DFT results

* TaAgZn2 intermetallic (space group P4mm, #99): r2SCAN meta-GGA volumetric mass density 11.18 g/cc, nearest-neighbor distance averaged over all atoms 2.695 angstrom, a 2.866 angstrom, lattice parameter c 7.585 angstrom, average of the 12 shortest interatomic distances from the Ag site 2.859 angstrom
* W10CuAg intermetallic (space group Immm, #71): r2SCAN meta-GGA volumetric mass density 17.58 g/cc, nearest-neighbor distance averaged over all atoms 2.683 angstrom, a 4.524 angstrom, cell parameter along the b axis 9.081 angstrom, lattice parameter c 9.243 angstrom, mean interatomic distance between silver and its 14 nearest neighbouring atoms 2.951 angstrom
* L10 ZnPt (space group P4/mmm): DFT (PBEsol) volumetric mass density 15.50 g/cc, nearest-neighbor distance averaged over all atoms 2.652 angstrom, a 2.833 angstrom, lattice parameter c 3.477 angstrom, average of the 12 shortest interatomic distances from the Zn site 2.713 angstrom; vs experiment: a = 2.864, c = 3.51 Å (diffraction)
* K2HSI (space group P21/m): r2SCAN meta-GGA volumetric mass density 2.499 g/cc, nearest-neighbor distance averaged over all atoms 2.419 angstrom, a 6.900 angstrom, cell parameter along the b axis 4.951 angstrom, lattice parameter c 9.344 angstrom, conventional unit cell angle β 97.49 deg
* W2Al intermetallic (space group P6_3/mmc, #194): r2SCAN meta-GGA volumetric mass density 14.24 g/cc, nearest-neighbor distance averaged over all atoms 2.607 angstrom, a 4.500 angstrom, lattice parameter c 5.249 angstrom, avg. 1NN shell distance (W site) 2.827 angstrom
* LuSeH (space group P-6m2, #187): r2SCAN meta-GGA volumetric mass density 9.121 g/cc, nearest-neighbor distance averaged over all atoms 2.401 angstrom, a 3.738 angstrom, lattice parameter c 3.836 angstrom, mean interatomic distance between selenium and its 12 nearest neighbouring atoms 2.887 angstrom; vs experiment: a = 3.747 Å
* gallium oxide (Ga2O3) (space group R3m, #160): r2SCAN meta-GGA volumetric mass density 6.064 g/cc, nearest-neighbor distance averaged over all atoms 1.946 angstrom, a 3.151 angstrom, lattice parameter c 17.91 angstrom, minimum pair distance r_min around Ga sites 1.820 angstrom; vs experiment: Ga2O3 (α, R-3c): density 6.44 g/cm³ (X-ray density)
* NiPtPd8Bi2 intermetallic (space group C2/m, #12): r2SCAN meta-GGA volumetric mass density 13.11 g/cc, nearest-neighbor distance averaged over all atoms 2.785 angstrom, a 9.342 angstrom, cell parameter along the b axis 8.553 angstrom, lattice parameter c 4.913 angstrom, conventional unit cell angle β 100.6 deg